DFT results

Q: What does DFT-PBE give for RbTbNiS3 (Cmcm)?
A: The mean atomic volume is 25.6 A^3/atom.

Q: What does DFT-PBE give for cubic RuVSi (F-43m, no. 216)?
A: The mean atomic volume is 15.6 A^3/atom.

Task: estimate the PET-OMAD-S (machine-learned potential) result for orthorhombic Ga2InP3 (Imm2, no. 44).
Answer: mean atomic volume 21.8 A^3/atom

Task: estimate the DFT-PBEsol result for rhombohedral ZnAg2Li4Ge (R3m, no. 160) (ε_[0001] = +0.75%, uniaxial).
Answer: mean atomic volume 14.8 A^3/atom

Task: estimate the DFT-r2SCAN result for cubic cuprous oxide (Pn-3m, no. 224).
Answer: mean atomic volume 12.9 A^3/atom
Experimentally, it has a volume of 12.96 Å³/atom (diffraction).

Q: What does Stillinger-Weber (force field) give for Cd4SSeTe2 (Pm) (at 4 GPa)?
A: The mean atomic volume is 27.7 A^3/atom.

Task: estimate the optB88-vdW result for hexagonal AgYO2 (P63/mmc, no. 194) (biaxial ε∥ = +2.4%, (0001) plane).
Answer: mean atomic volume 17.3 A^3/atom

Q: What does GFN1-xTB (tight binding) give for monoclinic ordered NiSi0.75Ge0.25 (Pm, no. 6) (remark: doubtful: it relaxed to a cell whose proportions differ from the given one's by over 8%)?
A: The mean atomic volume is 13.8 A^3/atom.

Task: estimate the GFN1-xTB (tight binding) result for CuPt-ordered GaP0.5As0.5 (R3m, no. 160).
Answer: mean atomic volume 23.2 A^3/atom

Task: estimate the DFT-PBEsol result for tetragonal VTiCN (P4/mmm, no. 123) (ε_[001] = +1%, uniaxial).
Answer: mean atomic volume 9.2 A^3/atom

Q: What does PBE+U give for Sr2VCrO5 (Ima2)?
A: The mean atomic volume is 14.2 A^3/atom.

Task: estimate the MACE-MPA-0 (machine-learned potential) result for rhombohedral AuSbSe2 (R3m, no. 160).
Answer: mean atomic volume 26.9 A^3/atom

Task: estimate the rev-vdW-DF2 result for trigonal HfSi7C4Ge4 (P3m1, no. 156).
Answer: mean atomic volume 15.1 A^3/atom

Task: estimate the optB88-vdW result for rhombohedral SbInSe2Te (R3m, no. 160).
Answer: mean atomic volume 29.7 A^3/atom

Task: estimate the DFT-r2SCAN result for trigonal Al3As2Sb (P3m1, no. 156) (biaxial ε∥ = +0.5%, (10-10) plane).
Answer: mean atomic volume 25.2 A^3/atom

Q: What does PET-OMAD-S (machine-learned potential) give for tetragonal Pb2LiCsBr6 (P4/mmm, no. 123)?
A: The mean atomic volume is 40.0 A^3/atom.

Q: What does DFT-PBE give for orthorhombic Ni2PtFe (Pmm2, no. 25) (biaxial ε∥ = -3%, (001) plane)?
A: The mean atomic volume is 12.1 A^3/atom.

Task: estimate the GFN1-xTB (tight binding) result for trigonal AlGaInAs3 (P3m1, no. 156).
Answer: mean atomic volume 23.6 A^3/atom

Task: estimate the DFT-PBEsol result for beta-lithium aluminide (biaxial ε∥ = -0.75%, (001) plane).
Answer: mean atomic volume 15.7 A^3/atom

Task: estimate the DFT-PBE result for tetragonal ordered Na0.8Li0.2Br (I4/mmm, no. 139) (ε_[001] = -0.5%, uniaxial).
Answer: mean atomic volume 26.2 A^3/atom

Task: estimate the DFT-PBEsol result for rhombohedral bismuth cobaltite (R3c, no. 161).
Answer: mean atomic volume 10.9 A^3/atom

Q: What does revPBE give for tetragonal AuPt (P4/mmm, no. 123)?
A: The mean atomic volume is 17.1 A^3/atom.

Task: estimate the DFT-r2SCAN result for GaAl2PAs2 (P3m1) (+1.5% uniaxial strain along [0001]).
Answer: mean atomic volume 22.2 A^3/atom

Task: estimate the MACE-MPA-0 (machine-learned potential) result for monoclinic Na2H8AsPO10 (Pm, no. 6) (at p = 6 GPa).
Answer: mean atomic volume 9.3 A^3/atom